DFT results

linear response in r²SCAN gives Ba3O2 (P4/nmm) (spin-orbit: if heavy) an electron-phonon coupling λ in r2SCAN, with any correction for spin-orbit coupling of 0.41.

r2SCAN gives Ca4ZrN3 (R-3m) a bulk modulus of 61 GPa.

r2SCAN gives CrRuB8 (Fdd2) a net moment of 0.00 μB per atom.

ensemble Monte Carlo (on r²SCAN's valleys corrected by HSE06) gives zinc blende AlP (F-43m) (bands: hse06, direction: fastest, kelvin: 300, field: 100, length: 50) a maximum drift velocity of electrons of 1.59 10⁷ cm/s, a field at which electrons reach 90% of their maximum velocity of 69 kV/cm, a fall of the electrons' velocity between the field of its maximum and twice that field of 15 %, a drift velocity of electrons at 100 kV/cm of 1.57 10⁷ cm/s, a mean energy of electrons at 100 kV/cm of 0.173 eV and a mean velocity of electrons over their first 50 nm at 100 kV/cm of 1.57 10⁷ cm/s.

r2SCAN gives Mn3FeSi4 (R3) a density of 5.96 g/cm³, an energy above competing phases of 21 meV/atom, a cohesive energy of 4.44 eV/atom and a states at Fermi level of 0.29 per eV per atom.

HSE06 predicts that Y3AgCuAuTe6 (P3m1) has a volume of 31.1 Å³ per atom.

r2SCAN predicts that Li2Bi2O5 (C2/m) has a shear modulus of 29 GPa and a Young's modulus of 77 GPa.

r2SCAN gives Ba3Lu2In2O9 (R3) a volume of 15.7 Å³ per atom.

anisotropic Eliashberg theory in PBEsol predicts that InGeTe2 (R-3m) has a superconducting temperature by anisotropic Eliashberg theory of 4.5 K.

LDA gives a (210) slab of pyrite-type CuTe2 a surface energy of 0.47 J/m².

r²SCAN+rVV10 predicts that NaCu3S3 (P63/mmc) (no spin) has a calculated band gap of 0.00 eV.

r2SCAN gives InVO4-I a volume of 13.8 Å³ per atom. Experiment gives InVO4 (Cmcm) a volume of 13.53 Å³/atom (diffraction).

r2SCAN predicts that Li3Ni7TiO11 (P1) has a density of 5.65 g/cm³, an energy above competing phases of 21 meV/atom and a cohesive energy of 5.01 eV/atom.

r²SCAN+rVV10 predicts that CsInAs4 (C2) has a bulk modulus of 21 GPa.

r²SCAN+rVV10 predicts that a (111) slab of BiTh2Te3 (P-4m2) has a work function of 3.58 eV.

r²SCAN+rVV10 gives a (001) slab of NdMgSb2 (Pbcm) a surface energy of 0.79 J/m².

DD-RSH-CAM predicts that Al7O3N5 (R3m) has a calculated band gap of 4.71 eV.

HSE06 gives Ca3PbS4 (I4/mmm) (carriers: both) an electron mass in HSE06, in the lightest direction of 0.12 mₑ, a density-of-states mass of the electrons in HSE06 of 0.89 mₑ, an assured density-of-states mass of the electrons in HSE06 of 0.89 mₑ, a complexity factor of the electrons in HSE06 of 10.8, an assured complexity factor of the electrons in HSE06 of 10.8 and a least vertical distance from the electrons' band to the next, near its edge, in HSE06 of 1.27 eV.

r2SCAN predicts that a (110) slab of Ag2BeSiS4 (I-42m) has a surface energy of 0.38 J/m².

r²SCAN+D4 gives Zr3Te4Se2 (C2/m) a share of sunlight that a flat surface absorbs of 60 %, a plasmonic quality −ε1/ε2 at 633 nm of 0.00, a reflectance at 633 nm of 44 % and a contrast of the reflectance between polarisations at 633 nm of 28 points.

Boltzmann equation in the hybrid HSE06, with Al's mass set to 69.7 predicts that CuAu-ordered GaAlN2 (temperature: 300, grain: 20, mass of: Al, mass: 69.7) has a mean lattice thermal conductivity in grains of 20 nm at 300 K by the Boltzmann equation in HSE06, with one element's mass changed of 23.04 W/(m K).

HSE06 predicts that MnTeO4 (P2/c) has a volume of 11.8 Å³ per atom.

r²SCAN+U gives CaV2O4 (C222_1) a density of 4.62 g/cm³ and an energy above competing phases of 9 meV/atom.

HSE06 gives Hg2SiTe4 (I-4) a calculated band gap of 1.26 eV.

PBEsol predicts that the (211) surface of ScTiRu2 (P4/mmm) has a work function of 3.75 eV.

PBEsol gives InTa3Se2 (P4/mmm) a net moment of 0.00 μB per atom.

r²SCAN+U predicts that a (11-21) slab of NaNiIO6 (P312) (non-spin-polarized) (remark: may be polar) has a surface energy of 1.06 J/m².

r²SCAN+rVV10 predicts that ilmenite-type TiSnO3 (R-3) has a bulk modulus of 44 GPa. Measurements on it find a bulk modulus of 23 GPa (synchrotron powder diffraction in a diamond anvil cell to 19 GPa).

r2SCAN predicts that a (110) slab of ZnSc6N4 (I4/mmm) has a work function of 2.86 eV.

r2SCAN predicts that Cs2YbCdF6 (Fm-3m) has a density of 5.88 g/cm³, an energy above competing phases of 65 meV/atom and a cohesive energy of 4.15 eV/atom.

HSE06 gives Be2Ge5N8 (C2/m) a calculated least direct gap of 3.96 eV and a calculated band gap with spin-orbit coupling of 3.91 eV.

r2SCAN gives Sr2ZrNbO6 (C2/m) a density of 5.59 g/cm³, a cohesive energy of 6.59 eV/atom and a states at Fermi level of 0.25 per eV per atom.